{"compound": "BaF₂ (barium fluoride)", "space_group": "P3̄m1", "method": "r2SCAN+rVV10", "density [g/cc]": 5.01, "energy above the convex hull of competing phases [meV/atom]": 229, "cohesive energy of the solid [eV/atom]": 5.33, "observed": "BaF2 (Fm-3m): cohesive energy = 366.7 kcal/mol; BaF2 (phase not stated): density = 4886 kg/m³ (single crystal, cubic m3m)"}
{"compound": "ScBi (scandium bismuthide)", "space_group": "P6₃/mmc", "method": "r2SCAN+rVV10", "calculated bandgap energy [eV]": 0.00}
{"compound": "Mg₄ScO₄N", "space_group": "I4/mmm", "method": "r²SCAN", "density [g/cc]": 3.71, "energy above the convex hull of competing phases [meV/atom]": 43, "cohesive energy of the solid [eV/atom]": 5.47}
{"compound": "VMoH₃", "space_group": "P4/nmm", "method": "r²SCAN", "atomic volume [Å^3/atom]": 7.7}
{"compound": "AcTe₃S", "space_group": "P4/nmm", "method": "r2SCAN+rVV10", "net magnetic moment μ [μB per atom]": 0.00}
{"compound": "LuYO₂Te", "space_group": "P4/nmm", "method": "r²SCAN", "net magnetic moment μ [μB per atom]": 0.00}
{"compound": "SrPdP", "space_group": "P6̄m2", "method": "r²SCAN", "rms Fermi velocity [10⁵ m/s]": 6.99, "ratio of the second-smallest to the smallest plasma frequency": 9.4}
{"compound": "AgBiP₂S₆", "space_group": "P312", "method": "HSE", "calculated bandgap energy [eV]": 2.66, "observed": "AgBiP2S6 (P-1): band gap = 1.7 eV (powder, 295 K, diffuse reflectance)"}
{"compound": "Bi₂Pd₂Te₅", "space_group": "P3̄m1", "method": "r²SCAN", "density [g/cc]": 8.56, "energy above the convex hull of competing phases [meV/atom]": 119, "cohesive energy of the solid [eV/atom]": 2.88, "total density of states (TDOS) at EF [per eV per atom]": 0.49}
{"compound": "thortveitite (scandium disilicate)", "method": "r2SCAN, of the electrons alone, at long wavelengths", "optical birefringence": 0.077, "real part of the refractive index": 1.826, "observed": "refractive index = 1.809 (thortveitite, single crystal, at 589 nm, greatest principal value)"}
{"compound": "NiSi₂AsP₂", "space_group": "Imm2", "method": "GGA-PBEsol", "ΔEf [eV/atom]": -0.23}
{"compound": "RbTlSb₂Te₄", "space_group": "R3̄m", "method": "r2SCAN+rVV10", "atomic volume [Å^3/atom]": 35.0}
{"compound": "Li2RhBi", "space_group": "F-43m", "method": "GGA-PBEsol", "density [g/cc]": 8.43, "total density of states (TDOS) at EF [per eV per atom]": 0.48}
{"compound": "Ba2TiS4", "space_group": "Pnma", "method": "HSE", "calculated minimum direct energy gap [eV]": 2.95}
{"compound": "Na₂CO₃ (sodium carbonate)", "space_group": "Cc", "method": "r²SCAN", "ΔEf [eV/atom]": -1.88, "observed": "Na2CO3 (C2/m): formation enthalpy = -1131 kJ/mol (298 K)"}
{"compound": "AuCu3-type YIn3", "space_group": "Pm-3m", "method": "PBEsol, Reuss's bound at 300 K", "bulk modulus in the Reuss approximation at room temperature calculated with the PBEsol functional [GPa]": 58.7}
{"compound": "Ti3Te2", "space_group": "I4/mmm", "method": "r2SCAN+D4", "density [g/cc]": 5.93, "energy above the convex hull of competing phases [meV/atom]": 70, "total density of states (TDOS) at EF [per eV per atom]": 0.66}
{"compound": "TcAs", "space_group": "Pnma", "method": "r²SCAN", "electron velocity at the Fermi level [10⁵ m/s]": 2.54}
{"compound": "SnAs (tin arsenide)", "space_group": "I4mm", "method": "r2SCAN+rVV10", "density [g/cc]": 6.55, "energy above the convex hull of competing phases [meV/atom]": -13, "cohesive energy of the solid [eV/atom]": 3.36, "total density of states (TDOS) at EF [per eV per atom]": 0.25}
{"compound": "HgSnS₃", "space_group": "C222₁", "method": "DD-r2SCANH with spin-orbit coupling", "difference between the lowest direct and fundamental band gaps (E_dir − Eg) in DD-r2SCANH [eV]": 0.00}
{"compound": "YMgCu₄", "space_group": "F4̄3m", "method": "r²SCAN", "ΔEf [eV/atom]": -0.22}
{"compound": "LiMgInTeO₆", "space_group": "R3", "method": "a calculation of effective masses (r2SCAN on HSE06's structure, without spin-orbit coupling)", "hole effective mass in the lightest direction [mₑ]": 4.68, "effective hole mass mh* along the direction of largest mass [mₑ]": 8.95, "energy separation between the highest and second-highest valence bands at the VBM k-point [eV]": 0.13, "r2SCAN minimum direct CB1–CB2 splitting near the CBM [eV]": 4.37, "smallest separation ΔE_min to the next band for near-edge hole states [eV]": 0.00}
{"compound": "Ba₂ThMn₂Sb₄", "space_group": "C2/m", "method": "r²SCAN", "net magnetic moment μ [μB per atom]": 0.00}
{"compound": "NaGeAs", "space_group": "P6₃mc", "method": "r²SCAN", "net magnetic moment μ [μB per atom]": 0.00}